Calculated properties

Crystal; Space group; Case; Theory; Remark; Formation energy [eV per atom]; experiment
CdTaSbO6; F-43m; -; SevenNet-0+D3(BJ) (machine-learned potential); -; -1.83; -
gallium monophosphide; -; -; RPBE+D3; -; -0.44; formation enthalpy -0.53 eV/atom (298 K, thermochemical tables)
YNb; Pm-3m; -; PET-OMat-S (machine-learned potential); -; 0.53; -
Sc4GeO8; C2/m; -; LDA; -; -3.39; -
trigonal Au2In6Sn; P-3m1; P3m1-ordered, unlike-pair fraction 17%; PBEsol; -; -0.15; -
trigonal In3PSb2; P3m1; -; r2SCAN; -; -0.23; -
rhombohedral AlBN2; R3; -; PET-MAD-S 1.6 (machine-learned potential); doubtful: it includes the strain energy of another functional's geometry; -1.06; -
monoclinic Al2CoNi; Pm; -; PBE; doubtful: it includes the strain energy of another functional's geometry; -0.31; -
rhombohedral ordered In0.75Ga0.25Se0.5S0.5; R3m; -; rev-vdW-DF2; -; -0.54; -
BiSb; Fm-3m; -; PBE+D3(BJ); -; 0.02; -
rhombohedral C2CaO6Zn; R-3; -; r2SCAN; -; -2.03; -
rhombohedral C2NbSi; R3m; -; PBEsol; -; 0.14; -
PdTaNbSe6; Cm; -; rVV10; -; -0.64; -
tetragonal Ba2O6SnZr; P4/mmm; -; PBE; -; -2.75; -
cubic ordered Ga0.5Al0.5N; F-43m; -; r2SCAN; doubtful: it includes the strain energy of another functional's geometry; -1.09; -
PbSn2; P2; -; r2SCAN; doubtful: it includes the strain energy of another functional's geometry; 0.11; -
NbTaC2; P4/mmm; -; PBEsol; -; -0.65; -
trigonal HfN3TaZr; P-3m1; -; PET-OMat-S (machine-learned potential); -; -1.53; -
Ba2HfZrO6; P4/mmm; -; LDA; -; -3.73; -
rock-salt carborundum; Fm-3m; -; PBEsol; -; 0.38; SiC (cubic, beta, F-43m): formation enthalpy -65.3 kJ/mol (298.15 K)
AlBNP; Cm; -; r2SCAN+rVV10; -; -0.48; -
orthorhombic HfMoSi; Pnma; -; SevenNet-l3i5 (machine-learned potential); -; -0.73; -
tetragonal AsBaHg2P; P4mm; -; PET-OMAD-S (machine-learned potential); -; -0.31; -
TaW2MoN4; Amm2; -; BLYP; doubtful: it includes the strain energy of another functional's geometry; -0.53; -
cubic BiCl6Rb3; Fm-3m; -; LDA; -; -1.68; -
trigonal ordered Sc0.5Ga0.5N; P3m1; -; PET-OMAD-S (machine-learned potential); -; -1.13; -
tetragonal Cu2FN; P-4m2; -; PBE; doubtful: it includes the strain energy of another functional's geometry; -0.06; -
hexagonal CuNi2Ru; P-6m2; -; PBE; -; 0.09; -
orthorhombic NbSbSe4; Cmmm; -; LDA; -; -0.29; -
orthorhombic O6Pb2ScTa; Pmm2; -; MACE-MPA-0+D3(BJ) (machine-learned potential); -; -2.56; -
tetragonal Pb6Se7Sn; I4/mmm; -; PET-OMat-S (machine-learned potential); -; -0.55; -
monoclinic Si8TaTi3Zr4; Pm; -; PBE; -; -0.80; -